Computed values

When CaGePd2Si (P4/nmm, #129) is calculated with r2SCAN+rVV10, the volume is 18 Å³ per atom.
In experiments on unstrained AsCa (P-62m), the volume is 26.39 Å³/atom (diffraction). When AsCa (P-62m, #189) (+0.5% axial strain in the [0001] direction) is calculated with r2SCAN meta-GGA, the volume is 27 Å³ per atom.
When Ag4CuZn4 (I4/mmm, #139) is calculated with HISS, the volume is 16 Å³ per atom.
When Co2Ga3 (P-3m1, #164) (-1% axial strain in the [0001] direction) is calculated with SevenNet-0 (machine-learned potential), the volume is 14 Å³ per atom.
When Hf6CoSe2 (P-62m) is calculated with DFT-LDA, the volume is 18 Å³ per atom.
We ran DFT (PBEsol) on Ga3PtY4 (Imm2, #44) (under 0.5 GPa pressure) and found that its volume is 23 Å³ per atom.
When BiGeTe3 (R-3, #148) is calculated with HSE06+D3, the volume is 34 Å³ per atom.
When Al6As3GaP4 (R3m, #160) is calculated with r2SCAN meta-GGA, the volume is 21 Å³ per atom.
We ran PET-OMat-S (machine-learned potential) on CrRhPd6 (P4/mmm) (remark: not the ground state) and found that its volume is 15 Å³ per atom.
When Li2SiTe3 (Imm2, #44) is calculated with DFT (PBEsol), the volume is 29 Å³ per atom.
When Au2InSn (Pmmn, #59) (initial space group Pmmn) is calculated with OFR2, the volume is 22 Å³ per atom.
When CaCu6LaSc (P6/mmm, #191) is calculated with PET-OMat-S (machine-learned potential), the volume is 19 Å³ per atom.
When Heusler AlFe2V is calculated with SCAN, the volume is 11 Å³ per atom.
In the lab, ZnGeN2 (Pna21) shows a volume of 11.40 Å³/atom (diffraction). We ran PET-MAD-S 1.6 (machine-learned potential) on orthorhombic zinc germanium dinitride and found that its volume is 11 Å³ per atom.
We ran DFT-LDA on CdF6LiRb2 (Fm-3m, #225) and found that its volume is 14 Å³ per atom.
We ran r2SCAN meta-GGA on Cu4MgSn (F-43m, #216) and found that its volume is 14 Å³ per atom.